Relaxed structures from a DFT study of Se on N's site in Si2CN4 (Aea2)

They can include metastable forms and reference structures, such as a clean host or a free molecule. Learned potentials proposed many of the starting structures, and made any amorphous part.

A periodic cell (C12N47SeSi24, charge +1), relaxed in r2SCAN with forces of up to 0.12 eV/Å left:
84
Lattice="10.9346 0 0 5.4673 -6.963 -7.2743 5.4673 6.963 -7.2743" pbc="T T T"
C 16.395 0.025 -14.323
N 13.818 -1.168 -11.861
N 19.336 -1.176 -11.948
C 13.662 0.027 -11.885
C 19.072 -0.002 -11.875
N 13.494 1.222 -11.853
N 18.839 1.177 -11.781
Si 13.151 -4.165 -9.703
Si 7.697 -4.139 -9.713
Si 10.435 -2.797 -9.716
Si 15.851 -2.807 -9.72
Si 11.45 2.849 -9.72
Si 16.972 2.765 -9.745
Si 8.716 4.149 -9.705
Si 14.216 4.135 -9.701
C 10.935 0.023 -9.489
C 16.435 -0.034 -9.472
N 16.722 1.129 -9.501
N 11.099 1.217 -9.494
N 10.768 -1.17 -9.427
N 16.153 -1.199 -9.37
N 11.643 -3.772 -8.959
N 17.112 -3.732 -8.968
N 8.92 -3.18 -8.968
N 12.956 3.221 -8.965
N 15.692 3.604 -8.97
N 10.233 3.806 -8.959
N 14.369 -3.21 -8.944
N 7.51 3.18 -8.946
Si 11.48 -4.136 -7.284
Si 6.035 -3.878 -7.293
Si 8.778 -2.808 -7.297
Si 14.159 -2.763 -7.296
Si 7.738 2.763 -7.289
Si 13.116 2.839 -7.298
Si 15.907 3.825 -7.311
Si 10.4 4.174 -7.285
N 5.627 5.457 -7.199
N 13.645 -1.183 -7.074
C 8.297 -0.015 -7.085
C 13.588 0.021 -7.093
N 8.301 1.19 -7.094
N 13.518 1.222 -7.055
N 11.059 -5.74 -7.004
N 8.296 -1.219 -7.017
N 10.794 5.791 -7.031
C 5.464 6.602 -7.041
Se 15.754 -5.761 -6.575
N 7.543 -3.779 -6.539
N 13.012 -3.81 -6.533
N 10.279 -3.139 -6.537
N 15.719 -2.986 -6.531
N 6.185 2.937 -6.518
N 11.624 3.209 -6.532
N 8.878 3.821 -6.536
N 14.392 3.759 -6.541
Si 13.116 -4.147 -4.85
Si 10.405 -2.777 -4.859
Si 11.482 2.845 -4.858
Si 8.74 4.172 -4.859
Si 14.234 4.15 -4.864
Si 7.672 -4.115 -4.846
Si 4.913 -2.753 -4.816
Si 6.035 2.779 -4.806
N 10.776 -1.158 -4.59
C 10.947 0.034 -4.612
N 11.119 1.227 -4.567
N 5.216 -1.153 -4.448
C 5.436 0.028 -4.445
N 5.645 1.21 -4.358
N 11.613 -3.755 -4.117
N 6.15 -3.737 -4.123
N 3.412 -3.199 -4.106
N 8.884 -3.135 -4.114
N 7.549 3.182 -4.102
N 13.009 3.193 -4.112
N 4.827 3.823 -4.131
N 10.263 3.821 -4.118
N 2.847 -1.191 -2.201
C 2.693 0.003 -2.196
C 8.277 -0.014 -2.169
N 8.023 1.162 -2.192
N 8.554 -1.187 -2.073
N 2.514 1.195 -2.118

A periodic cell (C12N47SeSi24, charge -1), relaxed in r2SCAN with forces of up to 0.46 eV/Å left:
84
Lattice="10.9346 0 0 5.4673 -6.963 -7.2743 5.4673 6.963 -7.2743" pbc="T T T"
C 16.376 0.043 -14.334
N 19.397 -1.169 -11.825
N 13.874 -1.144 -11.805
C 13.668 0.045 -11.841
C 19.044 -0.016 -11.841
N 18.663 1.126 -11.788
N 13.486 1.235 -11.78
Si 7.664 -4.155 -9.693
Si 13.154 -4.109 -9.681
Si 10.403 -2.801 -9.703
Si 15.889 -2.833 -9.689
Si 16.921 2.792 -9.723
Si 11.446 2.872 -9.705
Si 8.688 4.119 -9.707
Si 14.202 4.17 -9.695
N 10.725 -1.155 -9.475
N 16.324 -1.221 -9.46
C 10.92 0.036 -9.507
C 16.432 -0.024 -9.494
N 11.113 1.226 -9.472
N 16.545 1.173 -9.465
N 15.68 3.691 -8.951
N 17.09 -3.803 -8.933
N 11.637 -3.731 -8.94
N 8.895 -3.19 -8.949
N 14.363 -3.13 -8.938
N 7.489 3.142 -8.936
N 12.949 3.25 -8.941
N 10.205 3.797 -8.936
Si 11.474 -4.102 -7.27
Si 8.707 -2.843 -7.274
Si 14.185 -2.718 -7.267
Si 7.688 2.764 -7.261
Si 13.133 2.895 -7.272
Si 15.947 3.977 -7.282
Si 10.364 4.185 -7.27
Si 5.888 -4.085 -7.214
N 5.904 5.392 -7.179
C 6.588 6.384 -7.168
N 13.586 -1.133 -7.114
C 8.285 -0.015 -7.065
C 13.565 0.072 -7.081
N 8.27 1.192 -7.058
N 11.089 -5.73 -7.036
N 8.322 -1.216 -7.016
N 13.525 1.276 -6.995
N 10.733 5.813 -7.03
N 15.751 -2.809 -6.552
Se 15.782 -5.848 -6.546
N 7.483 -3.786 -6.525
N 12.986 -3.742 -6.518
N 10.234 -3.159 -6.526
N 6.129 2.893 -6.505
N 11.618 3.25 -6.523
N 8.852 3.814 -6.512
N 14.391 3.839 -6.529
Si 13.109 -4.18 -4.86
Si 10.383 -2.788 -4.851
Si 11.473 2.859 -4.854
Si 7.634 -4.116 -4.848
Si 4.888 -2.758 -4.834
Si 6.027 2.753 -4.798
Si 8.73 4.19 -4.835
Si 14.231 4.163 -4.842
N 10.736 -1.154 -4.61
C 10.932 0.034 -4.639
N 11.126 1.223 -4.621
C 5.423 0.003 -4.384
N 5.084 -1.149 -4.337
N 5.761 1.159 -4.337
N 6.151 -3.675 -4.085
N 11.606 -3.74 -4.103
N 3.41 -3.27 -4.093
N 8.868 -3.138 -4.103
N 7.524 3.219 -4.084
N 12.983 3.22 -4.1
N 4.801 3.76 -4.102
N 10.244 3.794 -4.096
N 2.812 -1.221 -2.265
C 2.711 -0.02 -2.267
N 2.636 1.185 -2.271
C 8.255 0.037 -2.169
N 8.032 1.221 -2.177
N 8.466 -1.151 -2.123

A periodic cell (C12N47SeSi24, atomic moments summing to 0.6 μB), relaxed in r2SCAN with forces of up to 0.13 eV/Å left:
84
Lattice="10.9346 0 0 5.4673 -6.963 -7.2743 5.4673 6.963 -7.2743" pbc="T T T"
C 16.386 0.024 -14.315
N 19.339 -1.158 -11.865
C 13.658 0.014 -11.867
C 19.081 0.019 -11.856
N 13.822 -1.181 -11.849
N 13.498 1.209 -11.815
N 18.835 1.196 -11.8
Si 13.133 -4.159 -9.693
Si 7.679 -4.137 -9.71
Si 10.409 -2.797 -9.701
Si 15.859 -2.837 -9.705
Si 11.445 2.847 -9.706
Si 16.945 2.773 -9.732
Si 8.703 4.148 -9.697
Si 14.208 4.135 -9.702
C 10.927 0.023 -9.466
C 16.437 -0.046 -9.488
N 16.685 1.128 -9.52
N 10.752 -1.17 -9.418
N 16.2 -1.223 -9.393
N 11.103 1.215 -9.448
N 17.096 -3.781 -8.952
N 8.893 -3.17 -8.957
N 12.947 3.232 -8.954
N 15.672 3.616 -8.96
N 11.623 -3.768 -8.948
N 14.356 -3.202 -8.942
N 7.5 3.167 -8.946
N 10.22 3.797 -8.949
Si 11.468 -4.127 -7.274
Si 5.966 -4.024 -7.26
Si 8.729 -2.827 -7.281
Si 14.166 -2.753 -7.288
Si 7.693 2.774 -7.276
Si 13.135 2.872 -7.283
Si 15.93 3.976 -7.307
Si 10.382 4.166 -7.278
N 5.792 5.467 -7.311
C 6.05 6.651 -7.305
N 13.654 -1.155 -7.104
C 8.251 -0.021 -7.06
C 13.605 0.05 -7.091
N 8.223 1.183 -7.072
N 11.088 -5.746 -6.994
N 8.285 -1.225 -6.987
N 13.548 1.254 -7.024
N 10.748 5.793 -7.025
Se 15.832 -5.918 -6.644
N 7.511 -3.808 -6.535
N 12.989 -3.769 -6.525
N 10.246 -3.157 -6.532
N 15.715 -2.974 -6.535
N 6.147 2.967 -6.511
N 11.622 3.218 -6.529
N 8.868 3.797 -6.525
N 14.385 3.827 -6.54
Si 13.11 -4.13 -4.851
Si 10.382 -2.787 -4.856
Si 11.48 2.847 -4.856
Si 14.225 4.178 -4.859
Si 7.65 -4.137 -4.847
Si 4.91 -2.765 -4.826
Si 6.005 2.786 -4.811
Si 8.724 4.156 -4.849
N 10.743 -1.16 -4.605
C 10.941 0.028 -4.625
N 11.14 1.217 -4.588
N 5.25 -1.167 -4.434
C 5.433 0.021 -4.449
N 5.611 1.209 -4.378
N 6.135 -3.752 -4.109
N 11.602 -3.747 -4.11
N 3.403 -3.186 -4.1
N 8.864 -3.149 -4.114
N 7.523 3.177 -4.094
N 12.994 3.218 -4.109
N 4.805 3.821 -4.112
N 10.245 3.793 -4.108
N 2.866 -1.19 -2.187
C 2.729 0.006 -2.218
C 8.254 -0.008 -2.172
N 2.607 1.206 -2.212
N 7.985 1.166 -2.185
N 8.529 -1.182 -2.103

A periodic cell (C12N47SeSi24, charge +1), relaxed in r2SCAN with forces of up to 0.13 eV/Å left:
84
Lattice="10.9346 0 0 5.4673 -6.963 -7.2743 5.4673 6.963 -7.2743" pbc="T T T"
C 10.927 0.067 -14.425
C 16.41 0.012 -14.269
N 14.155 1.061 -12.325
C 13.936 -0.114 -12.093
N 13.724 -1.267 -11.82
N 19.406 -1.09 -11.791
C 19.194 0.097 -11.845
N 19.013 1.293 -11.829
Se 11.305 2.204 -11.537
Si 13.132 -4.211 -9.709
Si 7.654 -4.081 -9.734
Si 10.426 -2.86 -9.722
Si 15.828 -2.762 -9.741
Si 16.914 2.874 -9.715
Si 14.134 4.084 -9.711
Si 8.742 4.221 -9.683
N 10.842 -1.23 -9.477
N 16.124 -1.121 -9.516
C 16.359 0.061 -9.509
N 16.587 1.244 -9.446
Si 11.404 2.585 -9.296
C 10.947 -0.101 -9.092
N 11.613 -3.844 -8.96
N 17.085 -3.675 -8.992
N 8.898 -3.15 -8.987
N 14.317 -3.169 -8.996
N 7.494 3.263 -8.973
N 15.675 3.819 -8.969
N 12.988 3.077 -8.89
N 10.233 3.763 -8.903
N 11.062 1.044 -8.68
Si 5.968 -4.073 -7.344
Si 11.464 -4.143 -7.273
Si 8.728 -2.783 -7.326
Si 14.143 -2.746 -7.344
Si 7.637 2.839 -7.309
Si 15.874 4.211 -7.299
Si 13.189 2.861 -7.185
Si 10.372 4.177 -7.224
N 5.518 -5.689 -7.148
N 13.749 -1.119 -7.096
C 8.166 0.017 -7.096
N 7.981 1.204 -7.091
N 5.405 5.826 -7.092
N 11.199 -5.776 -6.982
N 8.348 -1.175 -7.043
C 13.694 0.08 -6.979
N 10.687 5.798 -6.938
N 13.648 1.276 -6.798
N 7.518 -3.798 -6.601
N 15.687 -3.055 -6.605
N 6.12 3.182 -6.55
N 12.966 -3.713 -6.535
N 10.216 -3.185 -6.532
N 11.626 3.213 -6.522
N 8.858 3.763 -6.52
N 14.355 3.933 -6.525
Si 7.979 -4.384 -5.059
Si 13.106 -4.067 -4.86
Si 10.367 -2.777 -4.859
Si 4.829 -2.728 -4.939
Si 5.97 2.767 -4.887
Si 11.466 2.848 -4.851
Si 8.682 4.072 -4.847
Si 14.217 4.233 -4.838
N 5.613 1.099 -4.667
N 10.613 -1.14 -4.589
C 5.603 -0.099 -4.595
C 10.886 0.037 -4.616
N 11.151 1.211 -4.584
N 5.6 -1.32 -4.471
N 11.597 -3.721 -4.115
N 8.853 -3.257 -4.117
N 3.358 -3.019 -4.123
N 7.487 3.073 -4.119
N 12.973 3.268 -4.124
N 4.781 3.748 -4.115
N 10.216 3.784 -4.123
N 8.205 -1.271 -2.21
C 8.149 -0.065 -2.207
C 2.761 0.066 -2.179
N 2.495 1.239 -2.213
N 3.037 -1.107 -2.086
N 8.085 1.14 -2.147

A periodic cell (C12N47SeSi24, charge -1), relaxed in r2SCAN with forces of up to 0.15 eV/Å left:
84
Lattice="10.9346 0 0 5.4673 -6.963 -7.2743 5.4673 6.963 -7.2743" pbc="T T T"
C 16.501 -0.132 -14.396
C 10.811 0.136 -14.202
C 13.779 -0.108 -11.968
N 13.649 1.083 -12.047
N 13.927 -1.31 -11.872
C 19.136 -0.022 -11.88
N 19.14 1.184 -11.882
N 19.122 -1.23 -11.825
N 10.28 -3.02 -11.317
Si 11.733 2.812 -9.875
Si 13.106 -4.208 -9.714
Si 15.891 -2.905 -9.693
Si 17.023 2.749 -9.666
Si 8.868 4.037 -9.681
Si 14.36 4.169 -9.654
Si 7.672 -4.246 -9.602
Si 10.372 -2.774 -9.609
N 16.209 -1.252 -9.486
C 16.415 -0.064 -9.469
N 11.449 1.125 -9.502
C 11.028 -0.002 -9.431
N 16.613 1.126 -9.399
N 10.595 -1.131 -9.288
N 14.364 -3.288 -8.993
N 10.356 3.539 -8.977
N 11.618 -3.778 -8.933
N 17.096 -3.814 -8.852
N 8.88 -3.273 -8.851
N 7.619 3.075 -8.942
N 13.101 3.291 -8.897
N 15.862 3.773 -8.896
N 13.43 -1.203 -7.473
Si 14.086 -2.77 -7.383
Si 11.468 -4.239 -7.271
C 13.546 -0.008 -7.319
Si 7.721 2.755 -7.25
Si 13.254 2.82 -7.269
Si 10.52 3.98 -7.321
Si 8.689 -2.918 -7.157
Si 15.951 4.229 -7.241
N 11.191 -5.896 -7.066
Si 5.895 -4.019 -7.138
N 13.659 1.182 -7.148
N 10.889 5.634 -7.123
N 8.426 -1.257 -6.952
C 8.171 -0.079 -6.966
N 5.315 5.89 -6.972
N 7.914 1.102 -6.935
N 5.348 -5.617 -6.824
N 15.621 -2.874 -6.581
N 12.981 -3.802 -6.53
N 10.221 -3.35 -6.477
N 11.738 3.083 -6.488
N 6.252 3.301 -6.497
N 9.008 3.645 -6.529
N 14.445 3.789 -6.464
N 7.408 -3.787 -6.346
N 3.897 -0.541 -5.101
Si 4.597 -2.133 -4.988
Si 13.224 -4.161 -4.86
C 4.603 0.439 -4.91
Si 8.805 4.028 -4.858
Si 10.457 -2.964 -4.823
Si 11.549 2.697 -4.825
Si 5.974 2.924 -4.842
Si 14.201 4.143 -4.786
N 5.312 1.381 -4.665
Si 7.638 -4.244 -4.635
N 10.861 -1.325 -4.648
C 11.028 -0.133 -4.639
N 11.191 1.063 -4.579
N 11.705 -3.891 -4.079
N 3.472 -3.154 -4.114
N 7.527 3.091 -4.117
N 10.304 3.64 -4.083
N 9.001 -3.327 -4.003
N 13.043 3.08 -4.027
Se 6.406 -1.666 -3.903
N 8.795 -1.121 -2.092
C 2.791 -0.112 -2.088
C 8.339 -0.005 -2.149
N 2.498 1.064 -2.065
N 7.906 1.119 -2.141
N 3.078 -1.285 -2.042

A periodic cell (C12N47SeSi24, charge -3), relaxed in r2SCAN with forces of up to 0.38 eV/Å left:
84
Lattice="10.9346 0 0 5.4673 -6.963 -7.2743 5.4673 6.963 -7.2743" pbc="T T T"
C 16.398 0.065 -14.248
N 14.289 1.23 -12.209
C 14.123 0.052 -12.005
N 19.314 -1.15 -11.895
C 19.068 0.034 -11.92
N 18.763 1.197 -11.902
Se 11.328 1.111 -11.81
N 13.935 -1.132 -11.735
Si 7.707 -4.067 -9.718
Si 13.142 -4.107 -9.662
Si 15.871 -2.786 -9.695
Si 10.439 -2.677 -9.696
Si 11.245 2.848 -9.7
Si 16.911 2.876 -9.701
Si 14.094 4.106 -9.741
Si 8.71 4.204 -9.707
N 16.209 -1.144 -9.478
C 16.402 0.044 -9.493
N 16.607 1.23 -9.447
N 10.768 -1.082 -9.297
C 10.799 0.146 -9.21
N 17.131 -3.693 -9.002
N 8.917 -3.084 -8.993
N 12.872 3.186 -8.956
N 15.631 3.758 -8.961
N 11.639 -3.69 -8.933
N 14.386 -3.169 -8.902
N 7.469 3.243 -8.913
N 10.816 1.311 -8.823
N 10.146 3.97 -8.819
N 16.458 -5.852 -7.653
Si 6.007 -4.222 -7.356
Si 11.501 -4.071 -7.264
Si 8.716 -2.855 -7.302
Si 7.642 2.823 -7.252
Si 13.059 2.829 -7.292
Si 15.836 4.113 -7.287
Si 14.328 -2.821 -7.183
Si 10.327 4.231 -7.181
N 11.21 -5.736 -7.121
N 16.245 5.736 -7.072
N 8.271 -1.231 -6.966
N 14.004 -1.151 -6.974
C 8.149 -0.029 -7.021
C 13.71 0.018 -7.008
N 8.014 1.174 -7.018
N 13.427 1.196 -6.985
N 10.671 5.859 -6.792
N 7.597 -3.995 -6.723
N 13.002 -3.705 -6.492
N 4.872 -3.283 -6.478
N 10.242 -3.156 -6.523
N 6.108 3.133 -6.507
N 11.581 3.247 -6.489
N 8.821 3.801 -6.45
N 14.32 3.781 -6.533
Si 7.554 -4.315 -4.973
Si 14.214 4.186 -4.865
Si 13.173 -4.074 -4.812
Si 10.322 -2.822 -4.833
Si 5.973 2.764 -4.81
Si 11.464 2.849 -4.827
Si 8.698 4.204 -4.789
Si 5.402 -3.145 -4.601
N 10.634 -1.152 -4.621
C 10.897 0.023 -4.616
N 11.158 1.203 -4.559
N 5.406 -1.277 -4.542
C 5.528 -0.084 -4.548
N 5.616 1.151 -4.519
N 11.626 -3.684 -4.085
N 3.503 -3.228 -4.058
N 8.808 -3.21 -4.125
N 7.491 3.209 -4.063
N 12.99 3.233 -4.119
N 4.797 3.837 -4.098
N 10.226 3.779 -4.079
N 2.708 -1.139 -2.308
C 2.692 0.067 -2.288
N 8.323 -1.19 -2.17
C 8.16 0.006 -2.194
N 8.002 1.205 -2.163
N 2.665 1.273 -2.227
C 10.891 -0.052 -0.073

A periodic cell (C12N47SeSi24, charge -2, atomic moments summing to 0.5 μB), relaxed in r2SCAN with forces of up to 0.14 eV/Å left:
84
Lattice="10.9346 0 0 5.4673 -6.963 -7.2743 5.4673 6.963 -7.2743" pbc="T T T"
C 16.475 -0.12 -14.348
C 10.817 0.12 -14.211
N 14.011 1.061 -12.231
C 13.953 -0.127 -12.034
N 19.107 -1.217 -11.862
C 19.156 -0.008 -11.894
N 19.195 1.198 -11.875
N 13.878 -1.323 -11.793
N 17.173 3.032 -11.354
N 10.259 -3.004 -11.324
Si 11.629 2.806 -10.03
Si 13.096 -4.216 -9.703
Si 15.88 -2.919 -9.681
Si 16.994 2.741 -9.664
Si 14.316 4.157 -9.691
Si 7.668 -4.222 -9.597
Si 10.372 -2.753 -9.61
Si 8.836 4.052 -9.644
N 16.206 -1.265 -9.491
C 16.402 -0.076 -9.462
N 11.505 1.101 -9.478
C 11.063 -0.011 -9.397
N 16.595 1.113 -9.38
N 10.6 -1.139 -9.244
N 14.358 -3.299 -8.976
N 13.031 3.307 -8.96
N 11.609 -3.788 -8.938
N 8.879 -3.252 -8.857
N 7.575 3.08 -8.924
N 10.291 3.573 -8.915
N 15.815 3.748 -8.903
N 17.092 -3.81 -8.839
N 13.462 -1.203 -7.467
Si 14.101 -2.775 -7.363
Si 11.477 -4.235 -7.273
C 13.539 -0.001 -7.33
Si 13.19 2.833 -7.333
Si 10.465 3.998 -7.293
Si 15.908 4.211 -7.253
Si 8.708 -2.911 -7.16
N 13.616 1.193 -7.174
Si 7.689 2.759 -7.236
N 11.209 -5.89 -7.072
Si 5.924 -4.025 -7.115
C 8.162 -0.075 -6.955
N 10.822 5.653 -7.015
N 5.279 5.875 -6.995
N 8.442 -1.247 -6.935
N 7.876 1.101 -6.927
N 5.397 -5.636 -6.822
N 15.632 -2.901 -6.551
N 12.988 -3.803 -6.522
N 10.248 -3.327 -6.491
N 11.704 3.098 -6.487
N 6.212 3.294 -6.492
N 8.962 3.644 -6.488
N 14.398 3.781 -6.488
N 7.452 -3.802 -6.364
N 3.918 -0.553 -5.12
Si 4.609 -2.157 -4.95
C 4.608 0.43 -4.906
Si 13.235 -4.155 -4.846
Si 10.506 -2.952 -4.835
Si 11.54 2.709 -4.827
Si 5.949 2.926 -4.833
Si 8.776 4.026 -4.825
Si 14.182 4.148 -4.806
Si 7.77 -4.342 -4.668
N 10.992 -1.332 -4.67
C 11.094 -0.132 -4.65
N 11.202 1.069 -4.579
N 5.29 1.387 -4.636
N 3.416 -3.101 -4.088
N 7.501 3.08 -4.103
N 10.284 3.622 -4.068
N 9.05 -3.287 -4.041
N 13.026 3.106 -4.022
Se 6.418 -1.655 -3.889
C 8.346 -0.008 -2.165
N 8.818 -1.118 -2.139
C 2.753 -0.093 -2.076
N 2.504 1.094 -2.073
N 7.913 1.117 -2.12
N 2.992 -1.273 -2.007

A periodic cell (C12N47SeSi24, atomic moments summing to 0.5 μB), relaxed in r2SCAN with forces of up to 0.23 eV/Å left:
84
Lattice="10.9346 0 0 5.4673 -6.963 -7.2743 5.4673 6.963 -7.2743" pbc="T T T"
C 10.897 0.088 -14.437
C 16.462 -0.014 -14.336
N 14.304 1.092 -12.455
C 14.101 -0.074 -12.175
N 13.9 -1.22 -11.861
C 19.083 0.069 -11.87
N 18.989 1.27 -11.851
N 19.171 -1.135 -11.824
Se 11.405 1.778 -11.484
N 10.28 -3.001 -11.373
Si 13.143 -4.19 -9.732
Si 7.681 -4.142 -9.699
Si 10.424 -2.802 -9.677
Si 15.869 -2.802 -9.724
Si 16.933 2.853 -9.704
Si 14.142 4.067 -9.71
Si 8.784 4.151 -9.693
N 16.162 -1.153 -9.504
C 16.368 0.035 -9.502
N 16.565 1.224 -9.448
Si 11.445 2.517 -9.356
N 10.774 -1.196 -9.292
N 11.637 -3.802 -8.964
N 17.117 -3.703 -8.962
N 8.912 -3.192 -8.958
N 14.358 -3.214 -8.993
N 7.524 3.205 -8.959
N 15.692 3.811 -8.967
C 10.926 -0.07 -8.917
N 13.007 3.062 -8.884
N 10.286 3.719 -8.925
N 11.07 1.072 -8.509
Si 5.962 -4.051 -7.293
Si 11.487 -4.148 -7.283
Si 8.731 -2.814 -7.296
Si 14.163 -2.76 -7.349
Si 7.656 2.829 -7.282
Si 15.88 4.224 -7.302
N 5.507 -5.673 -7.153
N 13.67 -1.138 -7.235
Si 13.22 2.828 -7.187
Si 10.429 4.137 -7.25
N 11.255 -5.803 -7.075
C 8.146 -0.001 -7.051
N 5.349 5.849 -7.115
N 8.376 -1.186 -7.044
C 13.685 0.051 -7.04
N 7.907 1.179 -7.003
N 10.741 5.771 -6.991
N 13.695 1.242 -6.809
N 7.512 -3.796 -6.561
N 15.687 -3.036 -6.588
N 12.981 -3.72 -6.531
N 10.229 -3.218 -6.522
N 11.675 3.198 -6.498
N 6.159 3.263 -6.534
N 8.916 3.735 -6.524
N 14.381 3.9 -6.507
Si 7.934 -4.441 -5.023
Si 13.142 -4.069 -4.854
Si 4.871 -2.553 -4.92
N 4.765 -0.859 -4.91
Si 5.987 2.941 -4.853
Si 8.767 4.102 -4.856
Si 10.362 -2.826 -4.845
Si 11.517 2.799 -4.839
Si 14.204 4.239 -4.825
C 5.182 0.25 -4.711
N 10.578 -1.175 -4.583
C 10.889 -0.008 -4.617
N 11.188 1.159 -4.595
N 5.556 1.371 -4.457
N 11.619 -3.733 -4.103
N 8.849 -3.305 -4.104
N 3.407 -3.088 -4.11
N 7.52 3.197 -4.115
N 13.033 3.182 -4.102
N 10.275 3.744 -4.109
C 8.143 -0.068 -2.265
N 8.212 -1.276 -2.234
N 8.065 1.137 -2.248
N 3.032 -1.177 -2.069
C 2.772 0 -2.144
N 2.513 1.179 -2.15

A periodic cell (C12N47SeSi24, charge -1), relaxed in r2SCAN with forces of up to 0.22 eV/Å left:
84
Lattice="10.9346 0 0 5.4673 -6.963 -7.2743 5.4673 6.963 -7.2743" pbc="T T T"
C 16.394 0.026 -14.329
C 10.286 -0.219 -13.324
N 13.787 -1.166 -11.869
C 13.689 0.034 -11.908
N 13.6 1.236 -11.873
C 19.113 0.009 -11.843
N 19.109 -1.206 -11.73
N 18.829 1.189 -11.725
Si 7.757 -4.042 -9.792
Si 13.18 -4.154 -9.722
Si 10.469 -2.81 -9.733
Si 15.915 -2.744 -9.722
Si 11.463 2.811 -9.738
Si 16.952 2.918 -9.698
Si 14.184 4.143 -9.677
Si 8.778 4.212 -9.748
N 10.913 -1.191 -9.502
C 10.938 0.013 -9.534
C 16.373 0.099 -9.454
N 10.961 1.219 -9.493
N 16.158 -1.089 -9.428
N 16.557 1.293 -9.405
N 11.676 -3.776 -8.954
N 17.195 -3.651 -9.008
N 14.418 -3.215 -8.972
N 8.957 -3.107 -8.967
N 12.995 3.082 -8.985
N 7.54 3.285 -8.973
N 10.284 3.833 -8.983
N 15.733 3.893 -8.939
Se 5.796 -6.397 -7.617
Si 6.089 -4.178 -7.364
Si 11.475 -4.129 -7.28
Si 14.249 -2.925 -7.285
Si 8.775 -2.763 -7.299
Si 13.066 2.661 -7.31
Si 7.704 2.883 -7.31
Si 10.43 4.171 -7.3
Si 15.798 4.07 -7.217
C 13.573 -0.155 -7.074
C 8.258 0.06 -7.091
N 13.183 0.981 -7.143
N 8.127 1.258 -7.103
N 10.993 -5.732 -7.033
N 13.941 -1.297 -6.951
N 8.388 -1.138 -7.022
N 10.85 5.787 -7.02
N 15.758 -3.311 -6.553
N 11.594 3.153 -6.557
N 13.008 -3.862 -6.534
N 7.569 -3.743 -6.541
N 10.292 -3.104 -6.532
N 6.192 3.182 -6.544
N 14.333 3.477 -6.548
N 8.905 3.856 -6.549
N 4.697 5.489 -6.245
Si 14.309 4.262 -4.978
Si 7.719 -4.111 -4.867
Si 4.977 -2.861 -4.903
Si 10.424 -2.734 -4.851
Si 6.044 2.807 -4.862
Si 11.52 2.899 -4.853
Si 8.757 4.189 -4.867
Si 13.146 -4.162 -4.836
N 5.379 -1.228 -4.717
C 5.548 -0.034 -4.702
N 10.742 -1.097 -4.603
C 10.925 0.096 -4.585
N 5.73 1.156 -4.644
N 11.094 1.286 -4.51
N 13.046 3.247 -4.175
N 6.195 -3.79 -4.127
N 11.645 -3.685 -4.098
N 3.462 -3.182 -4.137
N 8.913 -3.125 -4.095
N 7.567 3.177 -4.122
N 4.811 3.726 -4.097
N 10.29 3.889 -4.13
N 3 -1.104 -2.279
C 2.866 0.096 -2.32
N 2.738 1.293 -2.304
C 8.147 -0.029 -2.18
N 8.023 1.166 -2.223
N 8.233 -1.231 -2.085

A periodic cell (C12N47SeSi24, charge -1), relaxed in r2SCAN with forces of up to 0.54 eV/Å left:
84
Lattice="10.9346 0 0 5.4673 -6.963 -7.2743 5.4673 6.963 -7.2743" pbc="T T T"
C 16.379 0.031 -14.347
N 19.347 -1.184 -11.859
C 13.668 0.026 -11.861
C 19.027 -0.022 -11.855
N 13.86 -1.166 -11.813
N 18.674 1.127 -11.78
N 13.502 1.219 -11.812
Si 7.654 -4.169 -9.704
Si 13.151 -4.122 -9.689
Si 10.396 -2.809 -9.711
Si 15.886 -2.845 -9.698
Si 16.927 2.786 -9.736
Si 11.447 2.858 -9.714
Si 8.693 4.105 -9.715
Si 14.207 4.159 -9.705
N 10.713 -1.166 -9.475
N 16.306 -1.228 -9.464
C 10.919 0.023 -9.512
C 16.426 -0.032 -9.509
N 11.124 1.211 -9.483
N 16.554 1.163 -9.493
N 11.633 -3.744 -8.953
N 8.886 -3.206 -8.964
N 14.361 -3.143 -8.95
N 12.951 3.244 -8.957
N 15.685 3.682 -8.956
N 17.086 -3.813 -8.936
N 7.49 3.13 -8.943
N 10.205 3.778 -8.943
Si 11.478 -4.113 -7.282
Si 8.714 -2.861 -7.288
Si 14.181 -2.728 -7.281
Si 7.687 2.746 -7.27
Si 13.124 2.885 -7.288
Si 15.944 3.951 -7.283
Si 10.362 4.171 -7.28
Si 5.88 -4.092 -7.216
N 5.9 5.377 -7.153
C 6.578 6.374 -7.172
N 13.582 -1.143 -7.13
C 8.29 -0.033 -7.078
C 13.555 0.06 -7.097
N 8.265 1.173 -7.071
N 11.109 -5.745 -7.044
N 8.343 -1.233 -7.03
N 13.502 1.263 -7.014
N 10.719 5.804 -7.048
N 15.746 -2.809 -6.561
Se 15.76 -5.841 -6.544
N 7.483 -3.797 -6.541
N 12.986 -3.748 -6.525
N 10.236 -3.181 -6.532
N 6.127 2.866 -6.515
N 11.616 3.244 -6.526
N 8.85 3.796 -6.523
N 14.385 3.818 -6.539
Si 13.119 -4.184 -4.869
Si 7.64 -4.131 -4.864
Si 10.384 -2.802 -4.861
Si 11.467 2.849 -4.858
Si 14.221 4.154 -4.854
Si 4.904 -2.772 -4.842
Si 6.01 2.745 -4.805
Si 8.721 4.17 -4.847
C 10.924 0.024 -4.657
N 10.729 -1.164 -4.633
N 11.12 1.213 -4.631
C 5.413 -0.003 -4.377
N 5.138 -1.172 -4.331
N 5.679 1.172 -4.319
N 6.159 -3.701 -4.094
N 11.614 -3.744 -4.113
N 3.417 -3.267 -4.105
N 8.87 -3.153 -4.112
N 7.517 3.195 -4.095
N 12.983 3.199 -4.11
N 4.797 3.776 -4.115
N 10.235 3.787 -4.104
N 2.825 -1.233 -2.255
C 2.714 -0.033 -2.269
N 2.605 1.168 -2.259
C 8.261 0.025 -2.176
N 8.033 1.207 -2.19
N 8.477 -1.162 -2.127
